First-principles data

| Crystal | Space group | Case | Functional | Computed band gap E_g [eV] | observed |
|---|---|---|---|---|---|
| NaMgSb | P4/nmm | - | DD-r²SCANH with spin-orbit coupling | 1.80 | - |
| SrFeZn2H8 | P-3m1 | - | HSE06 hybrid DFT | 3.47 | - |
| PbPdF4 | I4/mcm | - | HSE06 hybrid DFT | 3.03 | - |
| orthorhombic KAg2TaS4 | #40 | - | r²SCAN+rVV10 | 2.31 | - |
| cubic RbK3Cl4 | #229 | - | DD-RSH-CAM with spin-orbit coupling | 8.65 | - |
| triclinic MnScSb2O6 | #1 | - | r²SCAN+rVV10 | 0.85 | - |
| Sc2Al2CO4 | R3m | - | HSE06 hybrid DFT | 1.91 | - |
| K2PtTe2 | Immm | - | HSE06 hybrid DFT | 1.54 | - |
| cubic Ba2Ge | #225 | - | HSE06 hybrid DFT | 0.33 | - |
| tetragonal AgBiOS | #129 | - | HSE06 hybrid DFT | 1.40 | band gap 1.5 eV (tetragonal ZrSiCuAs type, powder, diffuse reflectance UV-Vis) |
| tetragonal GaAl2P3 | #115 | - | r²SCANh | 2.32 | - |
| tetragonal CaY3H5 | #129 | - | DFT (PBE) | 0.00 | - |
| rhombohedral lithium orthosilicate | #160 | - | HSE06 hybrid DFT | 6.95 | - |
| LiScSe2 | C2/m | - | r²SCAN+D4 | 0.95 | - |
| Ag2TeS3 | Cc | - | HSEsol | 2.15 | - |
| Mn2OSe | P-4m2 | - | r2SCAN meta-GGA | 0.79 | - |
| cubic KNa2N | #225 | - | r2SCAN meta-GGA | 0.98 | - |
| Rh2GaPb | P63/mmc | - | r2SCAN meta-GGA | 0.00 | - |
| tetragonal SrCrF4 | #140 | - | r²SCAN+U+rVV10 | 3.12 | - |
| rhombohedral KScSe2 | #166 | - | HSE06 hybrid DFT | 2.29 | - |
| rhombohedral BaTh2O2N2 | #166 | - | r²SCAN+rVV10 | 1.48 | - |
| tetragonal Tl3Bi2O4I3 | #123 | - | HSE06 hybrid DFT | 2.09 | - |
| triclinic Ag2MgO4 | #2 | - | r2SCAN meta-GGA | 0.82 | - |
| Mg2BeAs2 | P-4m2 | - | HSE06 hybrid DFT | 1.07 | - |
| CsAlTiO4 | F-43m | start: r²SCAN | GW (G₀W₀@r²SCAN) | 6.88 | - |
| KCuZrS3 | Cmcm | - | HSEsol | 1.45 | band gap 1.4 eV (powder, diffuse reflectance) |
| hexagonal Al2(SeO3)3·6H2O | #190 | - | HSE06 hybrid DFT | 6.41 | - |
| monoclinic KNaMn2O4 | #4 | - | r²SCAN+U+rVV10 | 1.59 | - |
| tetragonal LaFe2Si2 | #139 | spin-paired calculation | r2SCAN meta-GGA | 0.00 | - |
| trigonal Ge2As2Te5 | #164 | - | HSE06 with spin-orbit coupling | 0.44 | - |
| tetragonal lanthanum oxybromide | #129 | - | HSE06 hybrid DFT | 5.18 | optical gap 5.35 eV (powder, diffuse reflectance edge) |
| monoclinic Pt4Sb2Te2Cl | #10 | - | r2SCAN meta-GGA | 0.00 | - |